First-principles data

Pb2TiSnO6 (P4/mmm), external pressure of 5 GPa by MACE-MPA-0 (machine-learned potential) => volume 13 Å³ per atom
Ga5AlN5P (Cm) by LDA (remark: doubtful: it includes the strain energy of another functional's geometry) => energy of formation -0.6 eV per atom
Ru4GeSi3 (R3), [0001] axis strained uniaxially by -0.75% by revPBE => computed smallest direct gap 0.294 eV
LiNbO3-type MnTiO3, +3% equibiaxial strain in (0001) by r²SCAN => computed band gap 1.8 eV
Re2MoO9 (I4/mmm), I4/mmm ordering, 67% unlike pairs by LDA => energy of formation -2.2 eV per atom
Bi5Sb3Te12 (Pm) by GGA-PBE (remark: doubtful) => hole mass (harmonic mean over directions) 0.264 m_e
Fe5Co4Ni (Cmmm), +1.6% equibiaxial strain in (001) by PET-OMat-S (machine-learned potential) => volume 12 Å³ per atom
Hf4Sn2SiGeO16 (Pmmm), [010] axis strained uniaxially by +0.5% by PET-OMat-S (machine-learned potential) => volume 12 Å³ per atom
stannite-type Cu2MnSnS4, +2% equibiaxial strain in (110) by GGA-PBEsol => volume 20 Å³ per atom
ScGaO3 (R32), -2.4% equibiaxial strain in (0001) by GGA-PBE => lattice constant a 5.076 Å, lattice constant c 14.38 Å, density 5.051 g/cm³, mean distance to the nearest neighbour 1.987 Å, shortest distance from O to its first shell of neighbours 1.958 Å, longest distance from O to its first shell of neighbours 2.195 Å
cubic perovskite SrTiO3, +0.5% equibiaxial strain in (001) by GW (G0W0@PBE) => computed band gap 3.1 eV [measured: unstrained SrTiO3 (Pm-3m): band gap 3.2 eV (powder, photoelectrochemical photocurrent spectrum)]
Sn3SSe5 (P3m1) by r²SCAN (remark: doubtful: it includes the strain energy of another functional's geometry) => energy of formation -0.4 eV per atom